formula, symmetry, case, expt., functional, remark, result
RbTa3O7(O2), C2/m, -, -, hybrid DFT (HSE06), -, calculated band gap 4.03 eV
CsNa3LiCa2Lu9O18, Cm, -, -, DFT (r2SCAN), -, calculated band gap 4.56 eV
CaPbBi2Te5, #156, (11-20) face, -, DFT (r2SCAN), -, E_surf 0.25 J/m²
NaLiAl2Te4, #82, -, -, DFT (r2SCAN), -, calculated lowest direct bandgap 2.92 eV
HfTaB2C, R3m, -, -, DFT (r2SCAN), -, enthalpy of formation -0.86 eV/atom
Ba2BiRhO5, Cmcm, -, -, HSEsol, -, enthalpy of formation -1.85 eV/atom
ZrCoGaAl4, #123, "(113) face, nonmagnetic calculation", -, DFT (r2SCAN), -, E_surf 1.58 J/m²
CaCd2BeTe4, #82, -, -, r2SCAN+rVV10, -, enthalpy of formation -0.71 eV/atom
Nb9O, #164, (11-20) face, -, DFT (r2SCAN), -, E_surf 2.01 J/m²
MnIn23As7TeSe24, Cm, -, -, r2SCAN+rVV10, the magnetic order is undecided, largest site-resolved magnetic moment 4.25 Bohr magnetons; saturation magnetic polarisation J_s 0.04 T; energy gain of the FM state over the most stable alternative spin configuration -1 meV per magnetic atom
FeB, #63, -, "FeB (beta-FeB type, Pnma): saturation moment per atom 0.55 μB (4 K, magnetometry)", DFT (r2SCAN), -, net spin moment 0.96 μB/atom
BaSc2Te4, Pnma, -, -, DFT (r2SCAN), -, net spin moment 0.00 μB/atom
β-Lu2Si2O7, -, (20-1) face, -, DFT (r2SCAN), -, E_surf 1.30 J/m²
Y2RuIr, #123, (101) face, -, DFT (r2SCAN), -, work function 3.04 eV
Os4ZnAl6Ge, #3, -, -, DFT (r2SCAN), -, enthalpy of formation -0.45 eV/atom
WNiB, Pnma, "(013) surface, no spin", -, DFT (r2SCAN), -, E_surf 3.35 J/m²
PdGa2S4, #13, -, -, DFT (r2SCAN), -, net spin moment 0.00 μB/atom
MgCu2Be3, #191, -, -, DFT (r2SCAN), -, net spin moment 0.00 μB/atom
RhPdGa2, P4/mmm, -, -, DFT (r2SCAN), -, net spin moment 0.00 μB/atom
K2SeS4, #5, -, -, DD-RSH-CAM with spin-orbit coupling, -, calculated band gap 3.75 eV
TiTaC2, R-3m, (10-14) surface, -, the study of adsorption in HSE06+D4 (starting from r2SCAN's structures), -, adsorption energy ΔE_O calculated with HSE06+D4 0.56 eV
CuZn2ScS4, #121, "(102) face, slab: large", -, the study of adsorption in HSE06 (starting from r2SCAN's structures), -, HSE06 adsorption energy of CO -0.51 eV
CuFeS2, I-42d, -, "density 4.2 g/cm³; CuFeS2 (I-42d): smallest direct gap 0.76 eV (film, spectroscopic ellipsometry)", r2SCANh, -, calculated lowest direct bandgap 1.48 eV; crystallographic density D_x 4.17 g/cm^3; energy above the convex hull of competing phases -44 meV per atom
NiRhCu2ZnAl3, #160, -, -, HSEsol, -, crystallographic density D_x 7.25 g/cm^3
Ba5O4, #87, -, -, DFT (r2SCAN), -, modulus of rigidity 28 GPa; modulus of elasticity in tension 72 GPa
Ag2W2O7, #227, -, Ag2W2O7 (P-1): volume 13.88 Å³/atom (diffraction), DFT (r2SCAN), -, mean atomic volume 12.5 Å³/atom
CsLaAu2Bi2, #194, "(0001) face, a different cut", -, DFT (r2SCAN), -, E_surf 0.51 J/m²
TlZr4Te5, #187, -, -, r2SCAN+rVV10, -, modulus of rigidity 38 GPa; modulus of elasticity in tension 96 GPa
LiAl2O2N, #26, -, -, r2SCAN+rVV10, -, energy gain upon hole self-trapping 0.19 eV; self-trapped hole level depth 0.90 eV
MoSn16Ge15Si31As, #1, -, -, DFT (r2SCAN), -, crystallographic density D_x 4.32 g/cm^3; energy above the convex hull of competing phases 170 meV per atom; cohesive energy 3.97 eV/atom
Rb3Sc8S12, C2/m, -, -, r2SCAN+rVV10, -, crystallographic density D_x 3.38 g/cm^3; energy above the convex hull of competing phases 12 meV per atom; cohesive energy 5.30 eV/atom; Fermi-level density of states 0.27 per eV per atom
CsTaWN4, #147, -, -, r2SCAN+rVV10, -, net spin moment 0.00 μB/atom